Calculated properties

crystal	symmetry	system	theory	remark	result	measured
MoVS3Te	P3m1	-	PBE+D3(BJ)	-	lattice constant a 3.240 Å; lattice constant c 12.05 Å; density 5.620 g/cm³; mean distance to the nearest neighbour 2.431 Å; shortest distance from Te to its first shell of neighbours 2.708 Å; longest distance from Te to its first shell of neighbours 2.708 Å	-
ordered GaTe0.25Se0.75	P3m1	at 2 GPa	PBEsol+D3(BJ)	-	theoretical band gap 0.44 eV	-
Ti4Pt3NiSi8	Pm	+2% uniaxial strain along [001], other dimensions held	DFT-PBE	-	mean distance to the nearest neighbour 2.456 Å; shortest distance from Pt to its first shell of neighbours 2.423 Å; longest distance from Pt to its first shell of neighbours 2.945 Å	-
ZrSiC2	R3m	+4.5% biaxial strain in the (0001) plane	DFT-PBEsol	-	theoretical band gap 1.18 eV	-
Al2CS	R3m	+1% uniaxial strain along [1-100]	DFT-PBE	-	energy relative to the unstrained cell 0.812 meV/atom; uniaxial stress, positive in tension 1.857 GPa	-
ordered Sc0.5In0.5N	P4/mmm	-	PET-OMAD-S (machine-learned potential)	without LO-TO splitting	highest zone-center phonon 521 cm-1	-
rutile SnO2	P4_2/mnm	-1.5% uniaxial strain along [100]	DFT (r2SCAN)	-	theoretical band gap 1.77 eV	SnO2 (P42/mnm): band gap = 3.7 eV (n-type)
wurtzite SiGe	P63mc	-	DFT (LDA)	-	theoretical smallest direct gap 0.593 eV	-
NiNbMo2	Fm-3m	-	DFT-PBE	without LO-TO splitting	highest zone-center phonon 224 cm-1	-
ordered Ge2.5Si1.5C	R3m	-1.5% biaxial strain in the (0001) plane	GFN1-xTB (tight binding)	-	density of states within about 0.2 eV of the Fermi level 0.171 states/eV per atom	-
Sn2Si3Ge4C	P3m1	-	DFT-PBEsol	doubtful: the k-mesh, or the interpolation on it, may be too coarse	density of states at the Fermi level 0.255 states/eV per atom	-
4H-SiC	-	at 8 GPa	DFT-PBEsol	without LO-TO splitting	highest zone-center phonon 939 cm-1	SiC (3-layer polytype, F-43m) at ambient pressure: highest zone-centre phonon = 795 cm⁻¹ (Raman)
FeTaO4	P2_1/c	-	PET-OMat-S (machine-learned potential)	-	lowest optical phonon at the zone centre (negative if imaginary) 65.87 cm⁻¹	-
epsilon-InSe	-	-	revPBE+D3	-	volume 30.1 Å³/atom	-
CSi3	R-3m	-	GFN1-xTB (tight binding)	-	lowest optical phonon at the zone centre (negative if imaginary) -248.0 cm⁻¹	-
ordered Na0.5Li0.5O	P3m1	-	PBE+D3(BJ)-ATM	-	volume 10.4 Å³/atom	-
CsLuCuO3	Imm2	-	DFT-PBE	-	density of states within about 0.2 eV of the Fermi level 0.338 states/eV per atom	-
CoCu3	Pmmm	-	PET-OMat-S (machine-learned potential)	without LO-TO splitting	highest zone-center phonon 259 cm-1	-
WSeTe	-	two-dimensional (2D) nanosheet, +2% uniaxial strain in its plane, at right angles to a shortest lattice vector, other dimensions held	hybrid DFT (HSE06)	-	electron affinity 3.33 eV	-
PbSi3Ge4	Amm2	-	PET-OMat-S+D3(BJ) (machine-learned potential)	without LO-TO splitting	highest zone-center phonon 382 cm-1	-
MnFeNi2	Imm2	+0.5% biaxial strain in the (100) plane	DFT-PBEsol	-	lattice constant a 3.469 Å; lattice constant b 3.505 Å; lattice constant c 7.030 Å; density 8.865 g/cm³; mean distance to the nearest neighbour 2.454 Å; shortest distance from Mn to its first shell of neighbours 2.442 Å	-
WMo5N6	P-3m1	+2.25% shear strain between [0001] and [11-20]	DFT-PBE	-	density of states within about 0.4 eV of the Fermi level 0.486 states/eV per atom; energy relative to the unstrained cell 4.306 meV/atom; shear stress 5.990 GPa	-
Gd5Au9Zn3Si4	P-6	-	PBE+U	-	magnetic moment 1.71 μB/atom	-
ordered Sc0.5Ga0.5N	Pmmn	-	DFT-PBE	without LO-TO splitting	highest zone-center phonon 613 cm-1	-